Compound  Space group  Method  Result  measured
ordered Hg0.5Zn0.5S  P3m1  Stillinger-Weber (force field)  Hill-averaged shear modulus G_H 28.10 GPa; Hill-averaged Young's modulus 76.08 GPa; elastic tensor component C11 130.3 GPa; elastic tensor component C12 67.37 GPa; elastic tensor component C13 63.93 GPa; elastic tensor component C33 130.1 GPa  -
FeSi-type ruthenium monosilicide  P2_13  DFT-r2SCAN  Hill-averaged shear modulus G_H 113.3 GPa; Hill-averaged Young's modulus 290.6 GPa; elastic tensor component C11 323.1 GPa; elastic tensor component C12 171.5 GPa; elastic tensor component C44 148.4 GPa  -
Ba3ZrSn2O9  Cmmm  rigid-ion Morse (force field)  Hill-averaged shear modulus G_H 95.99 GPa; Hill-averaged Young's modulus 240.5 GPa; ν (Hill average) 0.253; polycrystalline P-wave velocity 6.505 km s⁻¹; transverse acoustic velocity v_T in polycrystalline form 3.743 km s⁻¹; elastic Debye temperature θ_D 509.9 K  -
indium(III) antimonide  -  DFT-PBE  Hill-averaged shear modulus G_H 19.08 GPa; Hill-averaged Young's modulus 48.79 GPa; elastic tensor component C11 53.68 GPa; elastic tensor component C12 28.19 GPa; elastic tensor component C44 25.01 GPa; ν (Hill average) 0.278  shear modulus = 23 GPa (isotropic average), Young's modulus = 61.9 GPa (zincblende, isotropic polycrystal average), C11 = 64.72 GPa (single crystal, 300 K), C12 = 36.5 GPa (300 K), C44 = 30.2 GPa (single crystal, 300 K), Poisson's ratio = 0.298 (isotropic average of measured elastic constants)
ordered Ga0.875Al0.125Sb0.375As0.625  Cm  MACE-MPA-0 (machine-learned potential)  Hill-averaged shear modulus G_H 27.68 GPa; Hill-averaged Young's modulus 70.88 GPa  -
hafnium germanate  P-42_1m  MACE-MPA-0 (machine-learned potential)  Hill-averaged shear modulus G_H 99.79 GPa; Hill-averaged Young's modulus 254.2 GPa; elastic tensor component C11 239.9 GPa; elastic tensor component C12 153.2 GPa; elastic tensor component C13 129.7 GPa; elastic tensor component C33 408.2 GPa  -
CrCuTe2  P4/mmm  PET-OMat-S (machine-learned potential)  Hill-averaged shear modulus G_H 23.46 GPa; Hill-averaged Young's modulus 62.66 GPa; elastic tensor component C11 98.43 GPa; elastic tensor component C12 58.56 GPa; elastic tensor component C13 32.11 GPa; elastic tensor component C33 127.8 GPa  -
PdNiGeSi  Pm  PET-OMat-S (machine-learned potential)  Hill-averaged shear modulus G_H 53.16 GPa; Hill-averaged Young's modulus 141.3 GPa; ν (Hill average) 0.329; polycrystalline P-wave velocity 5.202 km s⁻¹; transverse acoustic velocity v_T in polycrystalline form 2.626 km s⁻¹; elastic Debye temperature θ_D 361.0 K  -